Computed values

orthorhombic cadmium difluoride (space group Pnma, No. 62), (010) biaxial strain, ε = +2% | BEEF-vdW | calculated lowest direct band-gap energy E_dir: 3.125 eV [measured: unstrained CdF2 (Fm-3m): smallest direct gap = 8.7 eV]
monoclinic osmium tetraoxide (space group C2/c, No. 15), at 1.5 GPa | HSE06+D3 (remark: doubtful: two programs disagree under rev-vdW-DF2) | calculated lowest direct band-gap energy E_dir: 4.620 eV